When monoclinic Eu2Zn2P3 (C2/m) is calculated with PBE+U, the energy of formation is -0.83 eV/atom.

We ran PBE on hexagonal TiSiC2 (P63mc) (remark: doubtful: it includes the strain energy of another functional's geometry) and found that its energy of formation is -0.13 eV/atom.

Experimentally, CuSe (P63/mmc) has a formation enthalpy of -39.6 kJ/mol (at 298 K, by calorimetry). When klockmannite CuSe (P63/mmc) is calculated with PET-OMat-S (machine-learned potential) (remark: doubtful: it includes the strain energy of another functional's geometry), the energy of formation is -0.11 eV/atom.

We ran PET-MAD-S 1.6 (machine-learned potential) on cubic Mg3BiH3 (Pm-3m) and found that its energy of formation is 0.35 eV/atom.

When rhombohedral ordered Sn0.5Ge0.5O2 (R-3m) is calculated with PBEsol, the energy of formation is -1.41 eV/atom.

We ran PBEsol on PbGeCSi (R3m) and found that its energy of formation is 0.28 eV/atom.

When PdSi (Pnma) is measured, the formation enthalpy is -57.8 kJ/mol. We ran PBE on cubic PdSi (F-43m) (remark: doubtful: it includes the strain energy of another functional's geometry) and found that its energy of formation is -0.03 eV/atom.

Experiment gives SnO2 (P42/mnm) a formation enthalpy of -138.8 kcal/mol, or -2.006 eV/atom (rutile). When cassiterite (SnO2) is calculated with LAK (remark: doubtful: it includes the strain energy of another functional's geometry), the energy of formation is -2.00 eV/atom.

We ran PET-OMat-S (machine-learned potential) on monoclinic Ni5In4Sn (Cm) and found that its energy of formation is -0.03 eV/atom.

We ran PBE on tetragonal Co2HfV2 (I4/mmm) and found that its energy of formation is 0.06 eV/atom.

When WMoGeSi3 (Amm2) is calculated with PBEsol, the energy of formation is -0.41 eV/atom.

When MnNi3Al2 (P4/mmm) is calculated with PBEsol, the energy of formation is -0.44 eV/atom.